- ZnHgCdSe$_3$ [Imm2], ε_[100] = -1.5%, uniaxial: DFT-PBEsol longest distance from Cd to its first shell of neighbours 2.620 Å, mean transverse strain 0.502 %
- Ga2TeSe [P4/mbm]: DFT-PBE mean electron mass 0.30 m_e
- ZnMg$_3$O$_4$ [Cmmm]: DFT-PBEsol shear modulus (Hill average) 105.5 GPa, Young's modulus (Hill average) 260.7 GPa, Poisson's ratio (Hill average) 0.236, longitudinal speed of sound in a polycrystal 8.282 km/s, transverse speed of sound in a polycrystal 4.870 km/s
- SnInAu$_9$Sb [P4mm]: DFT-PBEsol density of states within about 0.4 eV of the Fermi level 0.339 states/eV per atom
- Ga$_3$As$_2$Sb [P3m1]: DFT-PBE energy of formation -0.26 eV/atom
- matlockite-type SrFCl: HSE06@PBE calculated smallest direct gap 7.329 eV
- AsSb$_3$Se$_3$Te$_3$, isolated sheet: DFT-PBEsol mean distance to the nearest neighbour 2.798 Å, height between the outermost atoms 7.224 Å, lattice constant a 4.046 Å, lattice constant b 7.020 Å, mean distance from the As site to its 6 nearest neighbours 2.841 Å
- AgNaH$_2$O$_2$ [Pma2]: DFT-PBEsol lattice constant a 6.239 Å, lattice constant b 6.666 Å, lattice constant c 2.936 Å, density 4.485 g/cm³, mean distance to the nearest neighbour 1.404 Å
- Al$_2$GaSb$_3$ [P3m1], at p = 1 GPa: HSE06@PBE calculated band gap 1.22 eV
- Ba2LaSbO6 [R-3], -1% biaxial strain in the (0001) plane: PET-OMat-S (machine-learned potential) (remark: without LO-TO splitting) top optical phonon 692 cm-1
- KP$_2$ [Fd-3m]: SevenNet-0 (machine-learned potential) (remark: without LO-TO splitting) top optical phonon 208 cm-1
- NaInS2 [R-3m], +1% biaxial strain in the (0001) plane: DFT-PBEsol strain normal to the (0001) plane -0.696 %
- rhombohedral KNbO3 [R3m]: GW (G0W0 from LDA) calculated smallest direct gap 4.514 eV
- NiIrFe [Imm2]: MACE-MPA-0 (machine-learned potential) (remark: not the ground state) bulk modulus 229 GPa
- L21 SnCoCu$_2$: optB86b-vdW density of states within about 0.2 eV of the Fermi level 0.812 states/eV per atom, mean Fermi velocity 3.745 10⁵ m/s, spin polarisation near the Fermi level -43.84 %, largest spin moment on one atom 0.852 μB
- SnSi3C4 [P-43m], +0.8% uniaxial strain along [111]: GFN1-xTB (tight binding) (remark: doubtful) hole mass (harmonic mean over directions) 1.028 m_e
- Sr2OsO2S2 [Imm2]: vdW-DF-C09 density of states within about 0.2 eV of the Fermi level 0.355 states/eV per atom
- Hf2Zr3TiN6 [P3m1]: PET-OMAD-S (machine-learned potential) (remark: without LO-TO splitting) top optical phonon 560 cm-1
- In$_3$Y [Pm-3m], fixed YTl$_3$ cell: DFT-PBEsol bulk modulus 46 GPa
- GeSi$_2$O$_6$ [C2]: PET-OMAD-S (machine-learned potential) volume 13.1 Å³/atom
- 1T-tin(IV) selenide [P-3m1]: GW (G0W0 from PBE) calculated band gap 0.84 eV; vs expt.: band gap = 1.31 eV (indirect absorption edge at 5-300 K)
- Al4PAs3 [Amm2]: DFT-r2SCAN calculated band gap 1.65 eV
- In$_2$Cu$_2$SSe$_3$ [C2]: DFT (LDA) (remark: without LO-TO splitting) top optical phonon 307 cm-1
- W$_3$NbS$_8$ [Pmm2], +3.6% (010) biaxial strain: r2SCAN+D3(BJ) longest distance from S to its first shell of neighbours 2.491 Å, strain normal to the (010) plane -1.038 %